Q: What does hybrid DFT (HSE06) give for Ca₄O₁₀Ti₃ (P2₁/c)?
A: The calculated band gap E_g is 4.04 eV.

Q: What does r2SCAN+rVV10 give for selenium(VI) oxide (R3̄)?
A: The calculated band gap E_g is 3.03 eV.

Q: What does DFT (r2SCAN) give for C₄O₂Ti₉ (P3̄c1)?
A: The calculated band gap E_g is 0.00 eV.

Q: What does hybrid DFT (HSE06) give for K2Li3Ba2Al3As6 (P-4m2)?
A: The calculated band gap E_g is 1.23 eV.

When Cu2K2S4Ti (P42/mcm) is measured, the band gap is 2.04 eV (optical absorption).
Q: What does hybrid DFT (HSE06) give for Cu₂K₂S₄Ti (P4₂/mcm)?
A: The calculated band gap E_g is 2.62 eV.

Q: What does hybrid DFT (HSE06) give for Al₅La₃O₁₂ garnet?
A: The calculated band gap E_g is 5.24 eV.

Task: estimate the DFT (r2SCAN) result for CaZr3N3H (Pm-3m).
Answer: calculated band gap E_g 0.00 eV

Measurements on Ba2BiNbO6 (double perovskite, R-3) find a band gap of 2.8 eV (film, 300 K, UV-vis-NIR absorption).
Task: estimate the hybrid DFT (HSE06) result for Ba₂BiNbO₆ (R3̄).
Answer: calculated band gap E_g 3.15 eV

Q: What does r2SCAN+rVV10 give for Al₆CsKN₄O₄ (I4̄2d)?
A: The calculated band gap E_g is 4.27 eV.

Task: estimate the hybrid DFT (HSE06) result for CuNbSe₂ (Pbca).
Answer: calculated band gap E_g 0.29 eV

Q: What does hybrid DFT (HSE06) give for MnS₃₆W₁₇ (Amm2)?
A: The calculated band gap E_g is 0.57 eV.

Task: estimate the hybrid DFT (HSE06) result for monoclinic B₁₂C₂Mg.
Answer: calculated band gap E_g 3.28 eV

Task: estimate the hybrid DFT (HSE06) result for Hf₂NaS₆Sc (P3̄1m).
Answer: calculated band gap E_g 2.31 eV

Task: estimate the hybrid DFT (HSE06) result for Al₃Ga₂LiO₈ (P4₃32).
Answer: calculated band gap E_g 5.91 eV

When Ca2SnO4 (Pbam) is measured, the band gap is 5.05 eV.
Q: What does DD-RSH-CAM with spin-orbit coupling give for dicalcium stannate (Pbam)?
A: The calculated band gap E_g is 5.85 eV.

When Co(SCN)2 (C2/m) is measured, the band gap is 3.2 eV (powder, diffuse reflectance).
Task: estimate the hybrid DFT (HSE06) result for cobaltous thiocyanate (C2/m).
Answer: calculated band gap E_g 1.90 eV

Task: estimate the hybrid DFT (HSE06) result for F₁₁Sr₃Ta (Cmce).
Answer: calculated band gap E_g 7.05 eV

Q: What does r2SCANh give for B₈Cu₁₆Ga₇PS₃₁Sn (P1)?
A: The calculated band gap E_g is 1.40 eV.

Q: What does DFT (r2SCAN) give for LuTe₂ (C2/m)?
A: The calculated band gap E_g is 0.33 eV.

Task: estimate the hybrid DFT (HSE06) result for BaGd₇HfO₁₆Sc₇ (Cm).
Answer: calculated band gap E_g 0.57 eV

Task: estimate the DD-r2SCANH with spin-orbit coupling result for Hf₁₂O₂₃ (P1).
Answer: calculated band gap E_g 3.42 eV

As measured, TeO2 (amorphous) has an optical gap of 3.44 eV.
Q: What does hybrid DFT (HSE06) give for tellurium(IV) oxide (Ia3̄)?
A: The calculated band gap E_g is 2.28 eV.

Task: estimate the DFT (r2SCAN) result for As₃Na₂Rh₄Si (P4̄m2) (no spin).
Answer: calculated band gap E_g 0.00 eV

Task: estimate the DFT (r2SCAN) result for BHf₂KTe₂ (P3̄m1).
Answer: calculated band gap E_g 0.00 eV